{"compound": "SnAs4Se7", "space_group": "P-3m1", "system": "uniaxial ε_[11-20] = +2.4%, ε⊥ = 0", "method": "B1WC", "calculated band gap [eV]": 0.63}
{"compound": "ScTlF6", "space_group": "R-3", "system": "with the lattice vectors of InTlF6", "method": "ωB97X", "calculated band gap [eV]": 11.33}
{"compound": "C5H4N2O3Te2", "space_group": "P-1", "method": "M11", "calculated band gap [eV]": 7.13}
{"compound": "C16H4Cl4N4", "space_group": "P-1", "system": "under biaxial strain of +1% in the (010) plane, other dimensions fixed", "method": "HSE06+D3(BJ)", "calculated band gap [eV]": 2.29}
{"compound": "Hg6SSe2Te3", "space_group": "Pmm2", "method": "HSE06", "calculated band gap [eV]": 0.00}
{"compound": "C4Cl2F6Te", "space_group": "C2/c", "method": "r2SCAN+D3(BJ)", "calculated band gap [eV]": 3.25}
{"compound": "zircon lutetium vanadate", "system": "-0.5% [110] uniaxial strain", "experiment": "unstrained LuVO4 (I41/amd): band gap 3.79 eV (normal-incidence reflectance maximum)", "method": "PBEsol", "calculated band gap [eV]": 2.87}
{"compound": "VSiP", "space_group": "P4/nmm", "system": "on the lattice of TaSiP", "method": "HSE06", "calculated band gap [eV]": 0.00}